First-principles data

Within PBE+D3(BJ), trigonal NbReSe₂Te₂ [P3m1, no. 156] (remark: doubtful) is found to have a largest on-site spin moment of 0.128 μ_B.
Within PBE, tetragonal CoFe₅NiPt [P4/mmm, no. 123] (under uniaxial strain of +0.8% in the [010] direction) is found to have a magnetization M of 1.93 μB/atom.
tetragonal Mg₃O₄Zn [P4/mmm, no. 123] was studied in rigid-ion Morse (force field), where its relative total energy (Cmmm phase taken as zero) equals 0.55 meV/atom.
Within r2SCAN+D4, SrCa3Si8 [C222] (-1.2% uniaxial strain along [010]) is found to have a density of electronic states g(E) within roughly 0.4 eV on either side of the Fermi level of 0.261 states/eV per atom.
tetragonal Ga₂Pt₂Y [I4/mmm, no. 139] was studied in PET-OMat-S (machine-learned potential), where its G_VRH equals 38.34 GPa, its aggregate Young's modulus Y (VRH) equals 103.6 GPa, its elastic tensor component C11 equals 137.0 GPa, its elastic tensor component C12 equals 102.8 GPa, its elastic tensor component C13 equals 95.14 GPa and its elastic tensor component C33 equals 192.2 GPa.
hexagonal Cs₂Se (caesium selenide) [P6₃/mmc, no. 194] (0.5 GPa) was studied in PBE, where its relative change in volume ΔV/V0 equals -3.752 %.
Within PBE, rock salt tin(II) selenide is found to have a polycrystalline P-wave velocity of 3.832 km/s, an aggregate shear-wave velocity VS of 2.205 km/s and a Debye characteristic temperature from elastic data of 240.5 K. When SnSe (Pnma) is measured, the longitudinal speed of sound is 2730 m/s (ultrasonic pulse echo) and the transverse speed of sound is 1250 m/s, or 1.25 km/s (ultrasonic pulse echo). When SnSe (orthorhombic distorted rock salt, Pnma) is measured, the Debye temperature is 188 K (300 K).
Within PET-OMAD-S+D3(BJ) (machine-learned potential), trigonal MoS₃TeW [P3m1, no. 156] (biaxially strained by -3% in the (0001) plane) is found to have an elastic strain energy of 27.99 meV/atom and a ⟨σ∥⟩ (tension positive) of -8.631 GPa.
trigonal S₂Se₃TeZn₆ [P3m1, no. 156] was studied in PBEsol, where its average volume per atom equals 22.2 Å3/atom.
Within SevenNet-l3i5 (machine-learned potential), hexagonal HfO₂Ti [P-6, no. 174] (remark: without LO-TO splitting) is found to have an ω_max(Γ) of 590 cm^-1.
rutile germanium oxide (initial structure: rutile) was studied in PBEsol, where its average volume per atom equals 9.4 Å3/atom. When it is measured, the volume is 9.20 Å³/atom (diffraction).
hexagonal BiBr₃CuRb₄ [P-6m2, no. 187] was studied in PBEsol, where its density of electronic states g(E) within roughly 0.2 eV on either side of the Fermi level equals 0.312 states/eV per atom.
orthorhombic WTe₂ (tungsten telluride) [Pnma, no. 62] was studied in PET-MAD-S 1.6 (machine-learned potential) (remark: doubtful: it includes the strain energy of another functional's geometry), where its total energy per atom referenced to the 2H (trigonal prismatic) polymorph equals -39.38 meV/atom.
monoclinic AlInSe₂Te [Cm, no. 8] was studied in PBE+D3(BJ), where its lattice constant a equals 6.826 angstrom, its lattice parameter b equals 3.874 angstrom, its cell length c equals 9.629 angstrom, its density equals 5.573 g/cm³, its mean nearest-neighbor separation equals 2.619 angstrom and its β (conventional cell) equals 90.29 °.
cotunnite HfO2 [Pnma] (-2% biaxial strain in the (010) plane) was studied in PBEsol, where its calculated lowest direct band-gap energy E_dir equals 3.707 eV. When unstrained HfO2 (phase not stated) is measured, the smallest direct gap is 5.9 eV.
Within PBEsol, HfSi2 [P6/mmm] is found to have a density of electronic states g(E) within roughly 0.2 eV on either side of the Fermi level of 0.540 states/eV per atom, an average Fermi velocity of 7.165 10⁵ m/s and a relative total energy (Fddd phase taken as zero) of 376.4 meV/atom.
Within PBEsol, layered alpha-lithium metaaluminate ((0001) plane strained biaxially by +1.5%, remaining dimensions unchanged) is found to have a lowest ω_opt(Γ) (< 0 if imaginary) of 238.8 cm^-1, a relative permittivity εr (electronic contribution, averaged over directions) of 3.138, an orientationally averaged refractive index in the long-wavelength limit of 1.771 and a double refraction (ne − no) of -0.062. Experiment gives unstrained LiAlO2 (phase not stated) a refractive index of 1.624 (at 589 nm, in the basal plane).
Within HSE06@PBE, monoclinic NOTa [C2/m, no. 12] is found to have a calculated electronic band gap of 3.57 eV. In experiments on it, the band gap is 2.03 eV (powder, optical).
zircon-type thulium orthovanadate (under uniaxial strain of -2% in the [110] direction) was studied in PBE (remark: doubtful: the gap is so narrow that the bands may be inverted), where its electron effective mass equals 6.81 m₀.
Within CHGNet 0.3.0 (machine-learned potential), trigonal Be₂MgP₂ [P-3m1, no. 164] is found to have an average volume per atom of 14.4 Å3/atom.
monoclinic C₃GeSi₃Sn [Pm, no. 6] was studied in PET-MAD-S 1.6 (machine-learned potential), where its bulk elastic modulus equals 98 GPa.
Within PBE, trigonal GeSi₃ [P3m1, no. 156] is found to have a G_VRH of 59.03 GPa, an aggregate Young's modulus Y (VRH) of 142.7 GPa, an elastic tensor component C11 of 170.6 GPa, an elastic tensor component C12 of 44.08 GPa and an elastic tensor component C13 of 28.13 GPa.
orthorhombic CdSb (cadmium monoantimonide) [Pbca, no. 61] (biaxially strained by +1% in the (001) plane) was studied in vdW-DF-C09, where its average volume per atom equals 29.1 Å3/atom. In the lab, unstrained CdSb (Pbca) shows a volume of 28.46 Å³/atom (diffraction).
Within LDA (VWN), 1T-platinum(IV) selenide [P-3m1, no. 164] (under uniaxial strain of -1% in the [1-100] direction) is found to have a density of electronic states g(E) within roughly 0.2 eV on either side of the Fermi level of 0.251 states/eV per atom.